First-principles data

crystal & symmetry & case & theory & remark & result & lab value \\
\hline
ordered ScSe$_{0.75}$S$_{0.25}$ & Cmmm, No. 65 & spin-orbit: if heavy & anisotropic Eliashberg theory in r²SCAN & - & anisotropic Eliashberg Tc with the r2SCAN functional (incl. SOC correction, if any) 1.8 K & - \\
PtTl$_2$ & I4/mcm, No. 140 & - & r²SCAN, intrinsic part, bands filled at 300 K & - & intrinsic spin Hall conductivity calculated with r²SCAN 900 ħ/e S/cm; unconventional spin Hall conductivity (r²SCAN, spin polarisation along the spin flow) 213 ħ/e S/cm & - \\
ordered Zr$_{0.25}$Ti$_{0.75}$ (210) & Pmmn, No. 59 & - & r2SCAN & - & vacuum work function 3.61 eV & - \\
HgSb$_2$S$_4$ & C2/m, No. 12 & - & DD-r²SCANH with spin-orbit coupling & - & theoretical band gap E$_g$ 1.87 eV & - \\
Na2CaSiS4 & P21212 & - & HSE06 & - & theoretical band gap E$_g$ 4.02 eV & - \\
tin(II) sulfate (SnSO$_4$) & P$\bar{1}$, No. 2 & - & r²SCAN+rVV10 & - & volumetric mass density 4.24 g cm⁻³; energy relative to competing phases 72 meV per atom; cohesive energy 4.49 eV/atom & SnSO4 (orthorhombic, Pnma): density 4.15 g/cm³ (298 K) \\
RbIrNbO$_6$ (010) & P2, No. 3 & - & r2SCAN & may be polar & surface energy σ 0.73 J/m2 & - \\
ordered Mg$_{0.5}$Zn$_{0.5}$Te & P3m1, No. 156 & - & r²SCAN+rVV10 & - & magnetization M 0.00 μ_B/atom & - \\
fluorite-type CuAl2 & Fm-3m & (331) surface & r2SCAN & - & surface energy σ 1.48 J/m2 & - \\
tin sesquiselenide (Sn$_2$Se$_3$) & R$\bar{3}$, No. 148 & (10$\bar{1}$1) face & r2SCAN & - & surface energy σ 0.21 J/m2 & - \\
beryllium diboride (BeB$_2$) & Cmcm, No. 63 & - & r2SCAN & - & atomic volume 7.7 Å³ per atom & - \\
titanium tetranitrate (Ti(NO$_3$)$_4$) & P2$_1$/c, No. 14 & - & r²SCAN+rVV10 & - & volumetric mass density 2.37 g cm⁻³; energy relative to competing phases -38 meV per atom; cohesive energy 4.24 eV/atom & density 2.16 g/cm³ \\
Pb$_2$TiSnO$_6$ & R3, No. 146 & - & r2SCAN & - & theoretical minimum direct band gap 2.98 eV & - \\
Nb$_3$GaC & Cmcm, No. 63 & - & r2SCAN & - & E$_{form}$ -0.58 eV/atom & - \\
VW & Pm$\bar{3}$m, No. 221 & - & r2SCAN & - & modulus of rigidity 60 GPa; Young's modulus E 168 GPa & - \\
La$_3$BiThSbHO$_3$ & Pmm2, No. 25 & - & r2SCAN & - & atomic volume 21.7 Å³ per atom & - \\
Ge$_9$O$_3$N$_{10}$ & P2$_1$/m, No. 11 & - & r2SCAN & - & modulus of rigidity 52 GPa; Young's modulus E 133 GPa & - \\
Zn$_2$PdAuO$_4$ & P2/m, No. 10 & - & HSE06 & - & magnetization M 0.00 μ_B/atom & - \\
Sr2LaSi5 & Cmcm & - & r²SCAN+rVV10 & - & theoretical band gap E$_g$ 0.00 eV & - \\
Rb12Th6Se19 & Cm & - & r²SCAN+rVV10 & - & E$_{form}$ -1.74 eV/atom & - \\
ordered Cd$_{0.5}$Zn$_{0.5}$Sb$_{1.5}$As$_{0.5}$ & P4$_1$, No. 76 & - & HSE06 & - & theoretical band gap E$_g$ 0.74 eV & - \\
rock-salt ZrN & Fm-3m & compare: structure & RPBE & - & volume calculated with the RPBE functional 12.31 Å³ per atom; energy of formation E$_f$ at the RPBE level -1.546 eV/atom & volume 11.99 Å³/atom (diffraction), formation enthalpy -87 kcal/mol (298 K) \\
TmHS & P$\bar{6}$m2, No. 187 & - & r2SCAN & - & atomic volume 14.3 Å³ per atom & - \\
Na3V5O12 & Ia-3d & - & r²SCAN+U & - & volumetric mass density 3.64 g cm⁻³; energy relative to competing phases -26 meV per atom & - \\
Be2GeS4 & I-4 & (103) surface & r²SCAN+rVV10 & may be polar & surface energy σ 0.86 J/m2 & - \\
Al2SnTe & I-42d & - & r2SCAN & - & modulus of rigidity 26 GPa; Young's modulus E 66 GPa & - \\
SrAl$_2$C$_2$ & P$\bar{3}$m1, No. 164 & - & G0W0 with spin-orbit coupling & - & theoretical band gap E$_g$ 1.26 eV & - \\
CuZnAuSiTe4 & I-4 & - & HSE06+D3 & - & theoretical band gap E$_g$ 0.92 eV & - \\
ReMn$_2$B & Cmcm, No. 63 & - & Meep, on r²SCAN & - & contrast for dense lines and spaces on the mask 92.8 %; mask's best-focus shift between two pitches 9.1 nm & - \\
KBa$_3$Sn$_5$SbO$_{16}$ & P2$_1$/m, No. 11 & - & r2SCAN & - & bulk elastic modulus 89 GPa & - \\
ordered Ba$_{0.5}$Sr$_{0.5}$TiO$_3$ & P4/mmm, No. 123 & - & HSE06 & - & theoretical band gap E$_g$ 3.27 eV & Ba0.5Sr0.5TiO3 (alloy, Pm-3m): optical gap 3.2 eV (film, spin-coated at 8000 rpm on Si(100), annealed 850 C, reflectance Tauc plot) \\
ordered K$_{0.5}$Na$_{0.5}$MgHF$_2$ & Immm, No. 71 & - & PBE0 & - & theoretical band gap E$_g$ 7.56 eV & - \\